{"formula": "Mg2Fe3Ga", "sg": "R-3m", "xc": "LDA", "total magnetic moment per atom [μ_B/atom]": 1.00}
{"formula": "FeIr6Cu", "sg": "P4/mmm", "xc": "r²SCAN", "remark": "doubtful", "mean atomic volume [Å³ per atom]": 13.8}
{"formula": "Ta11Cr", "sg": "Cmmm", "case": "at 4 GPa", "xc": "r²SCAN", "longest center-to-vertex distance in the Cr coordination polyhedron [Å]": 2.780, "relative volume change [%]": -1.866}
{"formula": "BaZrF6", "sg": "Fm-3m", "case": "-1.5% biaxial strain in the (110) plane", "xc": "GGA-PBEsol", "mean atomic volume [Å³ per atom]": 23.7, "experiment": "unstrained BaZrF6 (Cmme): volume = 15.02 Å³/atom (293 K, diffraction)"}
{"formula": "K2UF6", "sg": "P-62m", "xc": "GGA-PBEsol", "formation enthalpy [eV per atom]": -3.26}
{"formula": "Nb5CoRu5Pt", "sg": "Imm2", "xc": "r2SCAN+rVV10", "electronic density of states near the Fermi level (within about 0.4 eV) [states/eV per atom]": 0.855}
{"formula": "C4H12AuN2O6", "sg": "C2/c", "case": "on the lattice of C4H12CuN2O6", "xc": "AM05+SOC", "electronic density of states near the Fermi level (within about 0.4 eV) [states/eV per atom]": 0.111}
{"formula": "C22H24S2", "sg": "P-1", "case": "at 3 GPa", "xc": "r2SCAN+rVV10", "electron effective mass [m_0]": 3.67}
{"formula": "W2Ru", "sg": "P-3m1", "xc": "MACE-MPA-0 (machine-learned potential)", "B0 [GPa]": 294}
{"formula": "Rb2SrZn2S4", "sg": "C2/m", "xc": "MVS", "electron effective mass [m_0]": 0.34}
{"formula": "NaGaCl3Br", "sg": "Cm", "case": "-3.6% uniaxial strain along [010]", "xc": "GGA-PBEsol", "electron effective mass [m_0]": 0.61}
{"formula": "FeNi5", "sg": "P4/mmm", "xc": "r²SCAN", "remark": "doubtful: it includes the strain energy of another functional's geometry", "formation enthalpy [eV per atom]": -0.03}
{"formula": "Na2IrF6", "sg": "P-31m", "case": "at 10 GPa", "xc": "LDA", "remark": "doubtful: it relaxed to a cell whose proportions differ from the given one's by over 8%", "total magnetic moment per atom [μ_B/atom]": 0.10}
{"formula": "Pd5Co2Sn", "sg": "I4/mmm", "xc": "GGA-PBEsol", "lowest ω_opt(Γ) (< 0 if imaginary) [cm⁻¹]": 98.69}
{"formula": "UIr", "sg": "P2_1/c", "case": "+3% uniaxial strain along [010]", "xc": "HSE", "theoretical band gap [eV]": 0.00, "experiment": "unstrained UIr (P21/c): band gap = 0 eV (a metal, no gap)"}
{"formula": "ordered MgS0.5Se0.5", "sg": "I4_1/amd", "xc": "r²SCAN", "unit-cell edge length a [Å]": 5.336, "c-axis length [Å]": 10.65, "crystal density [g/cm³]": 3.496, "mean nearest-neighbour distance [Å]": 2.600}